Calculated properties

[r²SCAN+D3(BJ)-ATM] KBSi2O6 (P212121), at 3 GPa: volume = 12 Å³ per atom [measured: KBSi2O6 (P212121) at ambient pressure: volume 12.23 Å³/atom (diffraction)]
[DFT (PBE)] RbSmMnS3 (Cmcm): volume = 28 Å³ per atom
[MACE-MPA-0 (machine-learned potential)] LaRu2Zn (P63/mmc): volume = 18 Å³ per atom
[DFT (PBEsol)] CuAu-I Al0.5In0.5As, uniaxial strain ε = +0.8% along [110]: volume = 25 Å³ per atom
[rigid-ion Morse (force field)] ZrSi2O6 (C222), (100) biaxial strain, ε = -4.5%: volume = 17 Å³ per atom
[PET-OMAD-S (machine-learned potential)] ordered BeZn0.5Cd1.5S0.5Se2.5 (P3m1): volume = 23 Å³ per atom
[DFT (PBEsol)] BiFeO3 (C2/m) (remark: not the ground state): volume = 11 Å³ per atom [measured: BiFeO3 (R3c): volume 12.36 Å³/atom (296 K, diffraction)]
[CHGNet 0.3.0 (machine-learned potential)] ordered Mg0.5Cd0.5S (P3m1), uniaxial strain ε = -2% along [11-20]: volume = 25 Å³ per atom
[PBE+D3(BJ)] MoSSe (P-6m2), uniaxial strain ε = +0.5% along [0001]: volume = 18 Å³ per atom
[DFT (PBE)] SnAl2 (Immm), (010) biaxial strain, ε = +0.8%: volume = 21 Å³ per atom
[PET-MAD-S 1.6 (machine-learned potential)] LuTiO3Cl (C2/m), (010) biaxial strain, ε = -1.6%: volume = 14 Å³ per atom
[MACE-MPA-0 (machine-learned potential)] Zr3Nb3C4 (P3m1), pressurized to 5 GPa: volume = 14 Å³ per atom
[DFT (PBE)] YH2F (P4/mmm): volume = 20 Å³ per atom
[PBE+D3] Ge2CO2 (I-4m2), -1% biaxial strain in the (001) plane: volume = 12 Å³ per atom
[PET-MAD-S 1.6+D3(BJ) (machine-learned potential)] Ga4TeSe3 (P2/m), +1.5% biaxial strain in the (001) plane: volume = 26 Å³ per atom
[revTPSS] Ta3Hf2C5 (C2/m): volume = 11 Å³ per atom